Lu2NiSn6 (Cmmm): theory against experiment

Volume: calculated: r2SCAN+rVV10 22.97 Å³/atom; GGA-PBE 23.91 Å³/atom; r2SCAN meta-GGA 23.34 Å³/atom | measured: 23.24 Å³/atom (diffraction)